Q: What does SevenNet-0+D3(BJ) (machine-learned potential) give for GaCuBeS₃ (Cm) (remark: without LO-TO splitting)?
A: The highest zone-center phonon is 563 cm⁻¹.

Task: estimate the r2SCAN result for Ta2V (P4/nmm) (on the lattice of Ta2Mo).
Answer: density of states within about 0.2 eV of the Fermi level 1.445 states/eV per atom

Task: estimate the N12 result for FePdPt2 (P4/mmm) (+1.5% uniaxial strain along [110], other dimensions held).
Answer: lowest optical phonon at the zone centre (negative if imaginary) 91.46 cm⁻¹

Q: What does r²SCAN+rVV10 give for HgCd₂Mg₃S₆ (P3m1)?
A: The hole mass (harmonic mean over directions) is 0.502 m_e.

Task: estimate the MACE-MPA-0 (machine-learned potential) result for W₂BiKO₈ (I-4) (remark: without LO-TO splitting).
Answer: highest zone-center phonon 849 cm⁻¹

Task: estimate the PET-OMAD-S (machine-learned potential) result for InTl₃P₂Sb₂ (C2).
Answer: lowest optical phonon at the zone centre (negative if imaginary) 30.12 cm⁻¹

Q: What does HSE06 give for MnMoWNb (Imm2)?
A: The volume is 15 Å³ per atom.

Task: estimate the PET-OMAD-S (machine-learned potential) result for Li₂MgSiSe₄ (I-42m) (remark: without LO-TO splitting).
Answer: highest zone-center phonon 439 cm⁻¹

Q: What does PBEsol give for AgInTe2 (I-42m) (-1% biaxial strain in the (110) plane)?
A: The volume is 32 Å³ per atom.
Experiment gives unstrained AgInTe2 (I-42d) a volume of 33.02 Å³/atom (diffraction).

Task: estimate the r2SCAN result for Cd₂MgS₃ (P-3m1).
Answer: shear modulus (Hill average) 42.50 GPa, Young's modulus (Hill average) 108.7 GPa, elastic constant C11 139.2 GPa, elastic constant C12 52.03 GPa and elastic constant C13 53.35 GPa

Q: What does HSE06 give for AuSr₂ (I4/mmm) (remark: without LO-TO splitting)?
A: The highest zone-center phonon is 124 cm⁻¹.

Task: estimate the MACE-MPA-0 (machine-learned potential) result for AlNiCo₂ (P4/mmm) (at 6 GPa).
Answer: lowest optical phonon at the zone centre (negative if imaginary) 156.4 cm⁻¹

Task: estimate the optB86b-vdW result for rutile OsO₂.
Answer: volume 11 Å³ per atom
Experimentally, it has a volume of 10.75 Å³/atom (diffraction).

Task: estimate the r²SCAN+D3(BJ) result for Sn₂ZrS₃Se₃ (P3m1) (-0.5% biaxial strain in the (0001) plane).
Answer: energy relative to the unstrained cell 0.581 meV/atom and mean in-plane stress, positive in tension -0.766 GPa

Task: estimate the r2SCAN result for SiGeO₄ (P1) (at 4 GPa).
Answer: volume 12 Å³ per atom

Q: What does HSE06 give for AlZr₂Hf (P4/mmm)?
A: The volume is 21 Å³ per atom.

Task: estimate the r2SCAN result for AlMo₃Nb₃Ta (R3).
Answer: resistivity from phonons at 300 K (in the basal plane) 55.76 μΩ cm, resistivity from phonons at 300 K (along c) 54.08 μΩ cm, electron-phonon coupling constant λ 0.595 and electrons' mean free path at 300 K 3.295 nm

Task: estimate the r2SCAN result for Hg₃BeTe₄ (P3m1).
Answer: density 7.224 g/cm³, mean distance to the nearest neighbour 2.693 Å, lattice constant a 4.467 Å, lattice constant c 14.91 Å and mean distance from the Hg site to its 4 nearest neighbours 2.812 Å

Q: What does r2SCAN give for La₄Ba₃O₉ (R32) (remark: without LO-TO splitting)?
A: The highest zone-center phonon is 593 cm⁻¹.

Task: estimate the PBEsol result for Ti₃WTa₂ (Amm2).
Answer: density of states within about 0.2 eV of the Fermi level 1.373 states/eV per atom, shear modulus (Hill average) 57.08 GPa, Young's modulus (Hill average) 153.4 GPa, Drude plasma energy (mean over directions) 5.036 eV, resistivity times mean free path, ρλ (mean over directions) 7.252 10⁻¹⁶ Ω m² and Poisson's ratio (Hill average) 0.343

Q: What does HSE06 give for AgLiBeGeS₄ (I-4)?
A: The formation energy is -0.8 eV per atom.

Task: estimate the PBEsol result for InBa₂Si₃ (Cm).
Answer: lowest optical phonon at the zone centre (negative if imaginary) 67.87 cm⁻¹, electron-phonon coupling constant λ 0.489 and electrons' mean free path at 300 K 5.813 nm

Task: estimate the r2SCAN result for Ru₃Sc₂Hf (P4/mmm).
Answer: density 9.609 g/cm³, mean distance to the nearest neighbour 2.761 Å, lattice constant a 3.206 Å, lattice constant c 9.611 Å and mean distance from the Sc site to its 8 nearest neighbours 2.784 Å

Q: What does mTASK give for MgAgKS₂ (P2/c)?
A: The calculated smallest direct gap is 4.273 eV.